Computed values

- AlB7N8 [Imm2, No. 44]: PBE+D3(BJ) (remark: doubtful) directional harmonic mean hole mass ⟨1/mh*⟩⁻¹ 1.259 m_e
- Ca2SnTiO6 [P4/mmm]: MS2 calculated minimum direct band gap 2.947 eV
- GaAl2P3 [I-4m2, No. 119]: MACE-MPA-0 (machine-learned potential) volume per atom 20.8 Å^3/atom
- CaTiO2Se [P3m1, No. 156]: MACE-MPA-0 (machine-learned potential) formation enthalpy -2.52 eV/atom
- BaCdAsF [P4/nmm, No. 129]: DFT (LDA) (remark: without LO-TO splitting) ω_max(Γ) 262 cm^-1
- Cs3Cu8Se6 [C2/m], +1% biaxial strain in the (001) plane: DFT-PBEsol (remark: doubtful) density of states within about 0.4 eV of the Fermi energy 0.236 states/eV per atom
- GaBP2 [R3m, No. 160], using the AlBP2 cell parameters: DFT (LDA) elastic stiffness constant C33 281.4 GPa, elastic stiffness constant C44 73.99 GPa, Poisson's ratio (Voigt–Reuss–Hill average) 0.203, longitudinal acoustic velocity (polycrystalline average) 7.601 km/s, polycrystalline shear wave velocity 4.641 km/s, θD from the mean sound velocity 612.2 K
- ordered Mg0.5Zn0.5O [R-3m, No. 166]: revPBE+D3(BJ) calculated minimum direct band gap 2.387 eV [experiment: Mg0.5Zn0.5O (alloy, P63mc): band gap = 4.5 eV (film)]